DFT results

When Sc2TiSiO7 (#8) is calculated with PBE+U, the alloy formation enthalpy from the C2/m parent compounds Sc2Si2O7 and Sc2Ti2O7 is 7.013 meV per atom.

We ran MACE-MPA-0 (machine-learned potential) on a neutral As_Al center (site 1 of 2) in Al2BAs3 (#156) (24-atom cell, from the pure elements) and found that its defect formation energy is 1.70 eV.

When ordered Sc0.5Al0.5BN2 (#156) is calculated with MACE-MPA-0 (machine-learned potential), the volume is 9.1 Å³ per atom.

When Sr2ZnTeO6 (#225) is calculated with DFT (PBE), the volume is 13.5 Å³ per atom.

When FeCoNi2(110) (#47) (8.0 Å film) is calculated with PW91, the mean density of states in a window of roughly ±0.2 eV centred on E_F is 0.879 states/eV per atom, the spin polarisation in the vicinity of the Fermi level is -65.28 % and the largest local spin magnetic moment μ_spin is 2.915 μ_B.

When a neutral C vacancy (site 2 of 3) in SnSi5C6 (P31m) (36-atom cell, from the pure elements) is calculated with DFT (PBEsol), the defect formation energy is 4.63 eV.

We ran DFT-LDA on the (110) surface of orthorhombic tridymite (silicon(IV) oxide) (#20) (13.1 Å film) and found that its E_vac − E_CBM is 5.08 eV. In experiments on SiO2 (amorphous), the electron affinity is 0.9 eV (298 K).

We ran DFT (PBEsol) on a (010) film of FeSb2 (about 13 Å thick, with As for the outermost Sb) and found that its mean density of states in a window of roughly ±0.2 eV centred on E_F is 0.635 states/eV per atom, its spin polarisation in the vicinity of the Fermi level is -11.02 % and its largest local spin magnetic moment μ_spin is 0.955 μ_B.

When a neutral P vacancy (site 2 of 5) in a sheet of Ge5SiAsP5 (36-atom cell) is calculated with r2SCAN meta-GGA, the theoretical largest energy gap near the Fermi level is 0.664 eV and the theoretical E_LUMO − E_HOMO is 0.000 eV.

We ran DFT (PBE) on Rh3Cu2Pd (#189) and found that its net spin moment is 0.28 μ_B/atom.

When MoReS4 (#51) is calculated with PBE+D3(BJ), the formation energy per atom is -0.71 eV/atom.

When the (11-20) surface of GaAl3PAs3 (R3m) (10.0 Å film) is calculated with PBE+D3(BJ), the E_vac − E_CBM is 4.31 eV.

We ran PW91 on ordered Sn0.5Si0.25Ge0.25O2 (#5) and found that its electron effective mass is 0.46 mₑ.

We ran SevenNet-0 (machine-learned potential) on tungsten mononitride(10-10) (#186) (7.5 Å film) and found that its surface energy σ is 1.22 J/m².

We ran DFT (PBE) on ordered In0.5Ga0.5P0.5As0.5(11-20) (#160) (8.1 Å film) (remark: doubtful: it includes the strain energy of another functional's geometry) and found that its surface energy σ is 0.44 J/m².

When MgCdZnTe3 (#156) is calculated with PET-OMat-S (machine-learned potential), the volume is 33.4 Å³ per atom.

We ran PBE0@PBE on beta-gallium sesquioxide(100) (#12) (17.9 Å film) and found that its E_vac − E_CBM is 4.07 eV. Experimentally, the (100) surface of Ga2O3 (C2/m) has an electron affinity of 4 eV (single crystal, (100) face, photoemission spectroscopy).

When a sheet of Sn2Ge2SSe3 (Pm) (1 layer) is calculated with DFT-LDA (remark: doubtful), the E_vac − E_CBM is 3.50 eV.

When RuNiGeSi(001) (#11) (12.9 Å film) is calculated with SevenNet-0 (machine-learned potential), the surface energy σ is 0.97 J/m².

When plumbous fluoride (#166) (under -3% of biaxial strain in the (111) plane) is calculated with DFT (PBE), the theoretical largest energy gap near the Fermi level is 4.287 eV and the theoretical E_LUMO − E_HOMO is 4.287 eV. Measurements on unstrained PbF2 (Fm-3m) find a band gap of 5.84 eV (298 K, reflectance).

We ran PBE+D3(BJ) on WMo2VO8 (Cm) (remark: doubtful) and found that its mean density of states in a window of roughly ±0.4 eV centred on E_F is 0.169 states/eV per atom.

We ran MACE-MPA-0 (machine-learned potential) on NiCu3(11-20) (#166) (6.2 Å film) and found that its surface energy σ is 1.77 J/m².

When an I_S center in ordered AlSe0.5S0.5 (#187) (1 in 18) is calculated with HSEsol, the theoretical largest energy gap near the Fermi level is 1.466 eV, the theoretical E_LUMO − E_HOMO is 0.104 eV, the total spin magnetic moment of the cell is 1 μ_B and the largest local spin magnetic moment μ_spin is 0.011 μ_B.

We ran DFT (PBE) on a C_N center (next to 1 In, 2 Sc and 3 Y) in ordered YSc0.5In0.5N2 (#119) (1 in 16) and found that its energy of substitution is 3.35 eV.